Simulation summary

body-centered cubic potassium metal by PBEsol => D(E) averaged from about 0.2 eV below to about 0.2 eV above EF 0.734 states/eV per atom, Fermi-surface average of vF 8.373 10⁵ m/s, GH 1.31 GPa, aggregate Young's modulus Y (VRH) 3.52 GPa, elastic tensor component C11 4.21 GPa, elastic tensor component C12 3.50 GPa; vs experiment: shear modulus 1.3 GPa (bcc), Young's modulus 3.53 GPa (bcc, 90 K), C11 3.7 GPa (cubic, single crystal, 295 K), C12 3.153 GPa (single crystal)
BaTiO2S in Pm by PBEsol => orientationally averaged effective hole mass (harmonic average) 0.708 m₀
tetragonal WSi2 in I4/mmm by PBE (remark: without LO-TO splitting) => highest-frequency Γ mode without LO–TO splitting 442 cm⁻¹; vs experiment: WSi2 (I4/mmm): highest zone-centre phonon 450 cm⁻¹ (film, Raman scattering)
HfWCoSi2 in I-4m2, -1.5% biaxial strain in the (001) plane by PBEsol => total magnetic moment per atom 0.2 μB/atom